Computed values

Q: What does BLYP give for In5GaAlN7 [R3m] (biaxially strained by +2.4% in the (0001) plane) (remark: doubtful: so small a gap may close between the k-points)?
A: The calculated E$_{gap}$ is 0.05 eV.

Task: estimate the HSE06@PBE result for LaAgO2 [R-3m] (-1% uniaxial strain along [0001]).
Answer: calculated E$_g$ (direct) 4.351 eV

Q: What does LDA give for MnCdS$_2$ [C2/m]?
A: The maximum local spin moment is 4.545 μB.

Q: What does rVV10 give for ScGe2SbS5 [P3m1] (remark: without LO-TO splitting)?
A: The ω$_{max}$(Γ) is 313 cm⁻¹.

Task: estimate the rev-vdW-DF2 result for W$_3$MoTe$_8$ [Imm2] (remark: without LO-TO splitting).
Answer: ω$_{max}$(Γ) 270 cm⁻¹

Q: What does LDA give for CuAl$_2$ [P$\bar{3}$m1] (biaxial ε$_∥$ = -1.2%, (0001) plane)?
A: The DOS within ~0.2 eV of E$_F$ is 0.224 states/eV per atom and the avg. Fermi velocity v$_F$ is 10.95 10⁵ m/s.

Task: estimate the PBE result for ZnCdTe$_2$ [P$\bar{4}$m2].
Answer: volume 32.8 Å^3/atom

Q: What does PBE give for Ta2O5 [Cmmm] (+2% biaxial strain in the (100) plane, other dimensions held)?
A: The E(ε) − E(0) is 18.11 meV/atom and the average in-plane normal stress (+ tensile, − compressive) is 10.14 GPa.

Q: What does PBE give for Ga$_2$InLuO$_6$ [Cm] (remark: doubtful: it includes the strain energy of another functional's geometry)?
A: The enthalpy of formation is -2.04 eV atom⁻¹.

Q: What does PBEsol give for MgCd2ZnO4 [R3m]?
A: The C$_{33}$ is 210.3 GPa, the C$_{44}$ is 19.76 GPa, the ν (Hill average) is 0.392, the polycrystalline longitudinal elastic wave velocity v$_l$ is 5.118 km/s, the aggregate shear-wave velocity V$_S$ is 2.153 km/s and the Debye temperature (elastic) is 301.2 K.

Task: estimate the SevenNet-l3i5 (machine-learned potential) result for SnHfO$_4$ [P2$_1$/c] (+2% [001] uniaxial strain).
Answer: E(ε) − E(0) 2.514 meV/atom and uniaxial stress σ (positive in tension) 3.207 GPa

Task: estimate the PBEsol result for Al$_5$CuAg$_4$ [P$\bar{6}$m2] (-0.75% [0001] uniaxial strain).
Answer: volume 15.6 Å^3/atom

Task: estimate the r²SCAN+D3(BJ) result for Ga$_5$In$_3$Se$_6$S$_2$ [P3m1] (biaxial ε$_∥$ = -1%, (0001) plane).
Answer: a 3.770 angstrom, lattice constant c 32.77 angstrom, density 5.069 g/cm³, mean nearest-neighbor separation 2.483 angstrom, shortest center-to-vertex distance in the In coordination polyhedron 2.497 angstrom and longest In–neighbour distance in the first coordination sphere 2.779 angstrom

Experimentally, unstrained Sn2Au (Pbca) has a volume of 23.72 Å³/atom (diffraction).
Task: estimate the PET-MAD-S 1.6 (machine-learned potential) result for Sn$_2$Au [I4/mmm] (biaxial ε$_∥$ = -2.4%, (001) plane).
Answer: volume 23.1 Å^3/atom

When BaS (Fm-3m) is measured, the volume is 32.58 Å³/atom (diffraction).
Task: estimate the PBEsol result for B2 barium sulfide.
Answer: volume 27.0 Å^3/atom

Task: estimate the PBE+SOC result for B2 CuZr (biaxial ε$_∥$ = +0.75%, (001) plane).
Answer: calculated E$_{gap}$ 0.00 eV

Q: What does r²SCAN give for Ti$_4$TaZr$_3$Si$_8$ [Pmm2]?
A: The DOS within ~0.4 eV of E$_F$ is 0.511 states/eV per atom.

Q: What does PW91 give for HfSiSe$_4$ [P$\bar{4}$m2]?
A: The enthalpy of formation is -0.49 eV atom⁻¹.

Q: What does PET-OMat-S (machine-learned potential) give for Mg5Co9P7 [P-6]?
A: The C$_{44}$ is 72.26 GPa, the ν (Hill average) is 0.311, the polycrystalline longitudinal elastic wave velocity v$_l$ is 6.579 km/s, the aggregate shear-wave velocity V$_S$ is 3.445 km/s and the Debye temperature (elastic) is 493.4 K.

Q: What does r²SCAN+D3(BJ) give for Ga$_4$Li$_4$SSe$_7$ [P3m1]?
A: The volume is 20.0 Å^3/atom.

Q: What does mBJ give for SnGe$_3$Si$_2$N$_8$ [C2]?
A: The conduction-band effective mass is 0.32 mₑ.

Task: estimate the r²SCAN result for cubic perovskite rubidium germanium iodide (lattice fixed to that of CsGeI$_3$).
Answer: mean nearest-neighbor separation 3.227 angstrom and average distance from the Rb site to its 12 nearest neighbors 4.215 angstrom

Q: What does r²SCAN give for HfAl$_2$SrO$_6$ [I$\bar{4}$2m] (lattice fixed to that of BaAl$_2$HfO$_6$)?
A: The m$_h$* (harmonic average over directions) is 1.046 mₑ.

Q: What does r²SCAN give for PtCo$_2$HfSi$_4$ [Pm] (remark: doubtful: it includes the strain energy of another functional's geometry)?
A: The enthalpy of formation is -0.37 eV atom⁻¹.